When H3PO4-mediated Si–N bond cleavage in the Si(NHSiH3)(NH2)2-NH2 cluster model of SiN_x in water (plus 3 explicit H2O, etchant conc. 1 M, proceeding associatively) is calculated with B3LYP-D4/C-PCM (remark: this method missed its lab check; ωB97M-V's Si-N barriers are far below those from measured etch rates), the Gibbs energy rise at 25 °C (between the two points that set ωB97M-V's barrier) is 38.0 kJ/mol.
We ran DFT-r2SCAN on an O atom (bonded to 2 In and 2 Zn; 3.84 Å from the defect) at interstitial H (charge -1; as a hydroxyl; nearest metals Ga at 2.5 Å, In at 2.6 Å, In at 2.7 Å, Ga at 2.8 Å and In at 3.1 Å) in a-In–Ga–Zn–O with cation ratio In:Ga:Zn = 4:1:1 (remark: such values missed their lab check; a learned potential made the glass; metals trap two of the electrons, and in HSE06 such forms are almost never as stable as charge +1; includes a lasting rearrangement of the glass) and found that its quadrupole coupling C_Q of ¹⁷O is 3.39 MHz and its field-gradient asymmetry η is 0.43.
We ran HISS on an As dangling bond with mixed Al/Ga/In back bonds (one of each) near the As-terminated In0.5Ga0.5As(001)/Al2O3 interface (1.0 Å into the In0.5Ga0.5As from interface 2, the lower As-terminated (001) face of In0.5Ga0.5As against Al2O3, total charge +1, reaction: As-H → bare As + H in a nearby bond) (remark: one path at one site in one model; the bonds that change differ from those named; an end point may not be fully relaxed; more than one step, with one saddle converged; not checked against measurements) and found that its energy of the transition state relative to the neutral passivated site alone and a hole at the valence edge of In0.5Ga0.5As is 1.49 eV.
When the reaction O-Zr(NMe2)3* + H2O → O-Zr(NMe2)2(OH)* + HNMe2 (co-reactant's ligand exchange; following O-H* + Zr(NMe2)4 → O-Zr(NMe2)3* + HNMe2; the grafted Zr is bonded to one O and one OH of the surface) on amorphous InGaZnO4 with 6.9 OH per nm² (1.16 nm² cell) is calculated with transition-state theory on RPBE//r2SCAN+rVV10 (remark: r2SCAN+rVV10 missed its lab check on barriers; a higher saddle may lie on the way; a lower path may exist; one patch of a glass that a learned potential made), the log10 of the rate of crossing the barrier in s⁻¹ (from the gas at 1 Torr, per free site, 200 °C) is 1.2, the log10 of the rate of crossing the barrier in s⁻¹ (from the gas at 1 Torr, per free site, 300 °C) is 1.4, the log10 of the rate of crossing the barrier in s⁻¹ (from the gas at 1 Torr, per free site, 400 °C) is 1.6, the log10 of the rate constant of crossing the barrier in s⁻¹ (from the adsorbed state, 100 °C) is 3.6, the log10 of the rate constant of crossing the barrier in s⁻¹ (from the adsorbed state, 200 °C) is 5.6 and the log10 of the rate constant of crossing the barrier in s⁻¹ (from the adsorbed state, 300 °C) is 6.9.
We ran DFT-r2SCAN on an interstitial oxygen atom neighboring a fluorine atom occupying a carbon lattice site in 4H-SiC (4H polytype, charge +1, Cs symmetry, atom: the defect's O, with 2 Si as neighbours) and found that its on-site force constant (stiffest axis, with all other atoms held) is 50.0 eV/Å², its on-site force constant (middle axis, with all other atoms held) is 19.1 eV/Å² and its on-site force constant (softest axis, with all other atoms held) is 6.04 eV/Å².
When gaseous NiOCl⁺ (singlet, rearranged, cation of: chlorooxonickel) is calculated with ωB97X-D3(BJ) (remark: lacks the spin-orbit correction), the Ni-O distance is 1.929 Å, the Ni-Cl distance is 3.110 Å and the Cl-Ni-O angle is 24 degrees.
We ran HSE06 on r2SCAN+rVV10 geometries on Ti-substituted ZrO2 with the tetragonal P42/nmc structure and an Ti cation fraction of 6.25% (in-plane lattice fixed to the polar phase's (001) plane at -1% biaxial strain, most stable orientation of this phase, one Zr30Ti2O64 special quasirandom structure) (remark: not checked against measurements) and found that its calculated band gap (counting any defect levels) is 5.2 eV.
We ran ωB97M-V//ωB97X-D3(BJ) (ωB97X-V for some structures) on the reaction Mo(N(CH3)2)4(g) + SiH4(g) → Mo(N(CH3)2)3(SiH3)(g) + HN(CH3)2(g) (remark: not checked against measurements) and found that its activation enthalpy at 298 K (from separated reactants, singlet path) is 117.7 kJ/mol.
We ran DFT-HSE06 on wurtzite GaN with Ca on 33.3% of the cation sites and Nb on 16.7% of the cation sites (stress-free, one quasi-random Ga24Ca16Nb8N48 cell) (remark: this method missed its lab check) and found that its calculated band gap (counting any defect levels) is 2.1 eV.
We ran ωB97X-D3(BJ) on the transition state of the gas-phase oxidative addition CoCp(CO) + CH3CH2I → Co(C2H5)CpI(CO) (on the singlet potential energy surface) (remark: spin-contaminated) and found that its magnitude of the imaginary frequency is 674 cm-1, its total Hirshfeld charge on the first reactant's atoms is -0.07 e and its magnitude of the net spin population on the first reactant's atoms is 0.23.
We ran r2SCAN+SOC + Boltzmann transport with a constant mean free path on TlMgY (P-62m, #189) (r2SCAN lattice parameters and atomic positions) (remark: not checked against measurements) and found that its transverse orbital magnetoresistance Δρ/ρ (averaged over three axes, with field times mean free path at 100 T nm) is 2.8 %, its transverse orbital magnetoresistance Δρ/ρ (averaged over three axes, with field times mean free path at 1000 T nm) is 120 %, its longitudinal orbital magnetoresistance Δρ/ρ (averaged over three axes, with field times mean free path at 100 T nm) is 0.89 % and its longitudinal orbital magnetoresistance Δρ/ρ (averaged over three axes, with field times mean free path at 1000 T nm) is 16 %.
When a platinum atom occupying a silicon lattice site in TiSi2 (Fddd, #70) (a < b < c axis setting) is calculated with r2SCAN + defect scattering theory (remark: not checked against measurements), the residual resistivity in the dilute limit (averaged over directions) is 32.9 μΩ cm per at.%, the residual resistivity in the dilute limit (along a) is 29.5 μΩ cm per at.%, the residual resistivity in the dilute limit (along b) is 31.5 μΩ cm per at.% and the residual resistivity in the dilute limit (along c) is 37.7 μΩ cm per at.%.
We ran PBEsol ΔSCF on HSE06 geometries on an O atom (bonded to 1 H at 0.97 Å and 1 Si at 1.60 Å with an angle of 125°; bonded to the added H; 1.2 Å into the amorphous SiO2 from the interface at the C face (000-1) of 4H-SiC) at interstitial H (charge 0; spin moment 1 μB; 1.0 Å into the amorphous SiO2 from the interface at the C face (000-1) of 4H-SiC) in a stack of N-incorporated SiO2 on the polar surfaces of 4H-SiC (remark: atoms' shifts narrowly missed their lab check; one small model of the interface; the H stays a proton, with its electrons on the stack's own atoms) and found that its initial-state part of the O 1s shift (relative to the same atom without the defect) is -0.71 eV and its final-state (screening) part of the O 1s shift (relative to the same atom without the defect) is 0.57 eV.
When the gas-phase dissociative electron attachment e⁻ + GaH3(SMe2) → GaH2(SMe2)⁻ (as loosely held pieces) + H is calculated with ωB97M-V//ωB97X-D3(BJ) (remark: not checked against measurements), the thermochemical threshold energy at 0 K is 2.62 eV.
We ran PBE0-D3(BJ) on gaseous [MoI5]2 (remark: a ground state's spin is unsure) and found that its shortest Mo-I distance (centre to ligand) is 2.599 Å, its longest Mo-I distance (centre to ligand) is 2.851 Å, its intrinsic atomic orbital charge on the central Mo is 0.65 e, its Bader charge on the central Mo is 1.34 e and its distance between the two central atoms is 4.439 Å.
We ran transition-state theory on PBEsol with r2SCAN+rVV10's prefactor on a single Ru adatom at an A step (with a square microfacet) of Ir(111) (remark: the same calculation in r2SCAN+rVV10 missed its lab check on barriers; functionals disagree on its spin) and found that its rate per path of hopping on the terrace (25 °C) is 560000 s⁻¹, its rate per path of hopping on the terrace (100 °C) is 1.2e+07 s⁻¹, its rate per path of hopping on the terrace (250 °C) is 4e+08 s⁻¹ and its rate per path of hopping on the terrace (400 °C) is 2.8e+09 s⁻¹.
We ran LAK on r2SCAN geometries on an O atom (bonded to 1 In, 2 Ga and 1 Zn; 2.52 Å from the defect) at an O vacancy holding one H (charge +1; as H on metal; the missing O was bonded to 1 In and 2 Ga; nearest metals Ga at 1.8 Å, In at 2.1 Å, Ga at 2.8 Å, Ga at 3.2 Å and Ga at 3.2 Å) in a-In–Ga–Zn–O with cation ratio In:Ga:Zn = 1:3:2 (remark: such values missed their lab check; a learned potential made the glass) and found that its quadrupole coupling C_Q of ¹⁷O is 3.42 MHz.
When an O vacancy near the interface of amorphous Al2O3 on amorphous SiO2 (5.4 Å into the amorphous Al2O3 from interface 2, at a site bonded to 2 Al) is calculated with HISS (remark: one site in one model; a metastable level in HSE06; the glass itself may hold the carrier; a nearby site is lower; a lower state of another sort isn't counted; includes a wider rearrangement of the stack; not converged with the cell's size; a lower structure may be missing; the same calculation in HSE06 missed its lab check), the transition level above valence band of amorphous Al2O3 (+2/+1) is 5.84 eV.
When e + InF2Br → F + InFBr+ + 2e (dissociative ionization, gas phase) is calculated with CCSD(T)//ωB97X-D3(BJ) (remark: not checked against measurements), the thermochemical threshold energy at 0 K is 12.81 eV.
We ran ωB97M-V//r2SCAN+rVV10 on the ligand transfer F* + Hhfac → hfac* + HF, which hands hfac to a top Al atom (originally bonded to 2 O and 2 F) on amorphous Al2O3 with 7.2 F per nm² (1.11 nm² cell) (remark: r2SCAN+rVV10 missed its lab check on barriers; a lower path may exist; one patch of a glass that a learned potential made; the barrier may be largely the molecule's release from another site; the surface is metastable, as it has a lower form) and found that its activation barrier (from the adsorbed state) is 1.23 eV, its transition-state energy (relative to the separated reactants) is -0.16 eV and its reverse barrier (from the adsorbed products) is 0.46 eV.
When gaseous NbF2Cl⁺ (doublet, cation of: chlorodifluoroniobium) is calculated with ωB97X-D3(BJ), the zero-point energy is 0.154 eV.
When a germanium atom occupying a silicon lattice site neighboring a carbon atom occupying an oxygen lattice site in alpha-quartz SiO2 (P3221, #154) (spin-1 center in the 0 charge state, symmetry close to C1) is calculated with DFT-HSE06 (remark: such values missed their lab check; not corrected for spin contamination), the zero-field splitting D (spin-spin part only) is 24155 MHz and the size of the zero-field splitting E (spin-spin part only) is 414 MHz.
When the initial uptake of bis(ethylcyclopentadienyl)ruthenium after the inhibitor 2,2,6,6-tetramethyl-3,5-heptanedione (enol) (100 Pa; a layer with a one-molecule gap in each cell wherever it stays) on bare Ru(0001) vs. amorphous Si3N4 (4.3 nm⁻² NH2, 4.3 nm⁻² NH) (at 10 Pa precursor) is calculated with transition-state theory on r2SCAN+rVV10 (no better than guessing on published processes) (remark: this method missed its lab check on sticking probabilities; first steps on ideal surfaces, not a film's selectivity; one patch of a glass that a learned potential made; the slab has a lower form; this approach missed its lab check on selectivity; uptake on Ru(0001) is rough; uptake on Si3N4 is rough), the log10 of the uptake rate on Ru(0001) over that on Si3N4 (150 °C) is 24.2, the log10 of the uptake rate on Ru(0001) over that on Si3N4 (250 °C) is 20.6 and the log10 of the uptake rate on Ru(0001) over that on Si3N4 (350 °C) is 17.9.
When a tantalum atom occupying an indium lattice site in zinc blende InP (F-43m, #216) is calculated with DD-RSH-CAM, the emission width at 300 K (electron capture at charge +2) is 0.21 eV.
We ran PBEsol on HSE06 geometries on an interstitial oxygen atom neighboring a vacancy in diamond-cubic Ge (Fd-3m, #227) (at the measured lattice, charge -1, spin 1/2, about Cs symmetry, nucleus: Ge with 4 Ge at 2.47 to 2.55 Å, 2.55 Å from the atom with the most spin) (remark: probably depends on the cell's size; sensitive to the k-mesh; the isotropic part lacks core polarization) and found that its isotropic ⁷³Ge hyperfine coupling a is -21.5 MHz and its axial ⁷³Ge hyperfine coupling b (A∥ = a + 2b) is -1.20 MHz.
When Sn(NMe2)4 adsorbed on bare monoclinic HfO2(-111) (molecular adsorption, coverage 0.76 nm⁻²) is calculated with RPBE-D3//r2SCAN+rVV10 (remark: not checked against measurements), the adsorption energy (negative if bound) is -2.68 eV.
When wurtzite-structure Al0.75Sc0.25N with 16.7% of its cation sites occupied by Ga ((0001) film, biaxial strain ε = -2%, one Al28Sc12Ga8N48 quasirandom cell, no domain walls) is calculated with r2SCAN+rVV10 (remark: not checked against measurements), the piezoelectric constant e33 is 1.46 C/m², the piezoelectric constant e31 is -0.74 C/m², the piezoelectric constant e15 is -0.43 C/m² and the piezoelectric constant e31,f of a clamped film is -1.36 C/m².
We ran r2SCAN+rVV10 on Ge2H6 adsorbed on Si(100)-(2×1), with one H on each dimer atom (1.18 nm² cell) and found that its shortest distance from the molecule's Ge to the surface's H is 2.88 Å.
We ran DFT-r2SCAN on an O atom (bonded to 2 In and 1 Zn at 1.97 to 2.13 Å) in a-In–Ga–Zn–O with cation ratio In:Ga:Zn = 2:1:2 (quenched sample no. 3, free of defects) (remark: such values missed their lab check; a learned potential made the glass) and found that its quadrupole coupling C_Q of ¹⁷O is 4.02 MHz and its field-gradient asymmetry η is 0.37.
We ran DFT-PBEsol on LiRhAl2 (Fm-3m) and found that its lattice constant a is 5.9811 Å. In the lab, LiRhAl2 (Fm-3m) shows a = 5.977 Å (diffraction).
When an unsupported 2-cation-layer Hf0.5Zr0.5O2 (-111) slab cleaved from the monoclinic P21/c phase (alternating Hf and Zr planes, 4 H2O adsorbed per 44 Å² cell on each surface) is calculated with r2SCAN+rVV10 (remark: not checked against measurements; some molecules are loosely bound and turn easily; sensitive to the arrangement of H; the k-mesh can miss a band edge), the electron affinity (from the bulk band edge, mean of both faces) is 1.18 eV.
We ran DFT (LDA) on polar orthorhombic (Pca21) ZrO2 with Y on 6.25% of the cation sites, Ge on 3.12% of the cation sites and compensating vacancies on 1.56% of the O sites (stress-free, one quasi-random Zr29Y2GeO63 cell, uniform polarization reversal with the polar and spacer layers swapping roles) (remark: not checked against measurements) and found that its switching barrier is 31.8 meV per formula unit, its energy of the reversed state relative to the start, with the dopants left in place is 23.9 meV per formula unit and its spontaneous polarization (half the charge switched along c) is 47.7 μC/cm².